First-principles data

- PdVSi2 (Pmc2_1, No. 26): RPBE (remark: doubtful: it includes the strain energy of another functional's geometry) formation energy -0.34 eV per atom
- CdZnSSe (P3m1): CHGNet 0.3.0+D3(BJ) (machine-learned potential) (remark: without LO-TO splitting) highest Γ-point phonon frequency 262 1/cm
- Ti3CrMo2N6 (P-6, No. 174), under biaxial strain of +1.5% in the (0001) plane: LAK density of states N(E) averaged over approximately EF ± 0.4 eV 0.233 states/eV per atom, spin polarization near the Fermi level 34.33 %, maximum spin magnetic moment on a single atom 1.827 μ_B
- Cs2Mg5Sn3 (I4/mmm, No. 139): PET-OMAD-S (machine-learned potential) elastic stiffness coefficient c44 13.96 GPa
- AlBNAs (P-6m2): PET-MAD-S 1.6+D3(BJ) (machine-learned potential) lowest zone-center optical phonon frequency (negative if imaginary) 35.96 1/cm
- L10 FePd: DFT (LDA) net magnetic moment μ 1.60 Bohr magnetons per atom; vs measured: FePd (alloy, Fm-3m): saturation moment per atom 1.685 μB (magnetic induction)
- TiB (Pnma), +1% biaxial strain in the (001) plane: PET-MAD-S 1.6 (machine-learned potential) V/N 10.8 Å³ per atom; vs measured: unstrained TiB (Pnma): volume 10.67 Å³/atom (diffraction)
- Hf3TiO8 (Immm, No. 71), -3% uniaxial strain parallel to [100]: DFT-PBEsol unit-cell parameter a 6.088 Å, b-axis lattice constant 6.801 Å, c 6.787 Å, ρ 8.406 g/cm³, mean nearest-neighbour distance 1.998 Å, minimum distance from Ti to its nearest neighbors 1.948 Å
- Pt2S2SeTe (P3m1): rVV10 (remark: doubtful) density of states N(E) averaged over approximately EF ± 0.4 eV 0.621 states/eV per atom
- ZrGeSi4N8 (Pm, No. 6), +3% uniaxial strain parallel to [001]: DFT-PBE V/N 12.2 Å³ per atom
- SnPtS4 (Imma): DFT-PBEsol V/N 21.9 Å³ per atom
- HfVS3Se, 2D slab: DFT (LDA) density of states N(E) averaged over approximately EF ± 0.2 eV 0.602 states/eV per atom, spin polarization near the Fermi level 18.51 %, maximum spin magnetic moment on a single atom 0.328 μ_B